C6H8Br2Cl4N4Pd (C2/c): theory against experiment

Volume
- calculated, r²SCAN+rVV10: 14.85 Å³/atom
- lab: 15.63 Å³/atom (295 K, diffraction)